rubidium lithium zinc oxide RbLiZnO2 (C2/m)
functional: DFT-PBEsol
energy of formation: -1.55 eV per atom

Cd2SeTe (R3m)
functional: HISS
calculated band gap: 1.33 eV

intermetallic Co2Sn3Pb (Fmm2), external pressure of 4 GPa
functional: HISS+SOC
volume: 17.4 Å³ per atom

intermetallic La3Fe2Au2 (C2/m)
functional: OFR2
calculated band gap: 0.00 eV

barium strontium zirconium oxide Ba5SrZrO8 (Immm)
functional: SOGGA
remark: doubtful
hole mass (harmonic mean over directions): 0.990 m_e

niobium tin platinum selenide NbSnPt2Se8 (P2/m)
functional: rVV10
density of states within about 0.4 eV of the Fermi level: 0.363 states/eV per atom
shear modulus (Hill average): 20.39 GPa
Young's modulus (Hill average): 52.69 GPa
Poisson's ratio (Hill average): 0.292

intermetallic Ba2IrCu (R3m), external pressure of 2 GPa
functional: SOGGA11
volume: 34.6 Å³ per atom

Ga2AlB2P5 (R3m)
functional: SCAN+rVV10
hole mass (harmonic mean over directions): 0.315 m_e

intermetallic Mo6AlSn (Pm-3)
functional: DFT-PBEsol
density of states within about 0.4 eV of the Fermi level: 0.501 states/eV per atom
shear modulus (Hill average): 121.8 GPa
Young's modulus (Hill average): 312.0 GPa
highest zone-centre vibration of the computed cell: 330.3 cm⁻¹
energy of mixing from Mo3Sn and Mo3Al in the Pm-3n structure: 5.349 meV/atom
Poisson's ratio (Hill average): 0.281

intermetallic Nb3V2Zn (Cmmm)
functional: DFT-r2SCAN
volume: 15.8 Å³ per atom

MnMg3Se4 (P-42m)
functional: MACE-MPA-0 (machine-learned potential)
volume: 26.9 Å³ per atom

boron nitride (P63/mmc), initially NiAs-type
functional: rev-vdW-DF2
energy of formation: 0.41 eV per atom
measured: BN (c-BN (cubic)): formation enthalpy = -266.8 kJ/mol (298 K, fluorine bomb calorimetry)

Cs2ThBr5I (I4mm), +1.6% [100] uniaxial strain
functional: DFT-r2SCAN
remark: without LO-TO splitting
top optical phonon: 187 cm⁻¹

Mg2Ge2As3P (C2)
functional: DFT-r2SCAN
energy of formation: -0.37 eV per atom

alpha-aluminium fluoride (R-3c)
functional: PET-OMAD-S (machine-learned potential)
bulk modulus: 36 GPa
measured: bulk modulus = 53.06 GPa (powder, 295 K, diamond-anvil X-ray diffraction)

Cu2PbGe3As6 (P1)
functional: DFT-r2SCAN
calculated band gap: 0.00 eV

scandium tantalum niobium germanide Sc2TaNbGe2 (P-4m2)
functional: DFT-r2SCAN
density of states within about 0.2 eV of the Fermi level: 0.921 states/eV per atom
Drude plasma energy (mean over directions): 3.290 eV
Drude plasma energy (in the basal plane): 3.336 eV
Drude plasma energy (along c): 3.198 eV
resistivity times mean free path, ρλ (mean over directions): 12.41 10⁻¹⁶ Ω m²
resistivity times mean free path, ρλ (in the basal plane): 12.82 10⁻¹⁶ Ω m²

magnesium zinc oxide MgZnO2 (P-6m2)
functional: DFT-HSE06
calculated smallest direct gap: 3.794 eV
measured: MgZnO2 (alloy, P63mc): band gap = 4.5 eV (film)

CdAlSbSe (R3m), (0001) plane strained biaxially by -3%, remaining dimensions unchanged
functional: DFT-HSE06
calculated smallest direct gap: 1.276 eV
energy relative to the unstrained cell: 21.55 meV/atom
mean in-plane stress, positive in tension: -4.222 GPa

Al3NAs2 (I-4m2), (001) plane strained biaxially by +4.5%, remaining dimensions unchanged
functional: DFT (LDA)
calculated smallest direct gap: 0.438 eV

K4Se3S (P3m1)
functional: DFT-PBEsol
remark: doubtful
static permittivity: 7.2

intermetallic Sc7In (Fm-3m)
functional: AM05
remark: without LO-TO splitting
top optical phonon: 230 cm⁻¹

tungsten vanadium boride W2VB4 (Immm)
functional: DFT-PBEsol
lowest optical phonon at the zone centre (negative if imaginary): 148.0 cm⁻¹

B2PSb (R3m), +2% [11-20] uniaxial strain
functional: M06-SX
calculated band gap: 0.68 eV